Simulation summary

WFeP [Pnma]
functional: r2SCAN
volume: 12 Å³ per atom

titanium orthosilicate [Cmmm]
functional: r2SCAN
volume: 9 Å³ per atom

Sb2O3 [Pmn21]
functional: r2SCAN+rVV10
volume: 17 Å³ per atom
measured: Sb2O3 (Fd-3m): volume = 17.17 Å³/atom (diffraction)

NaGeBrF2 [P21/m]
functional: r2SCAN
volume: 22 Å³ per atom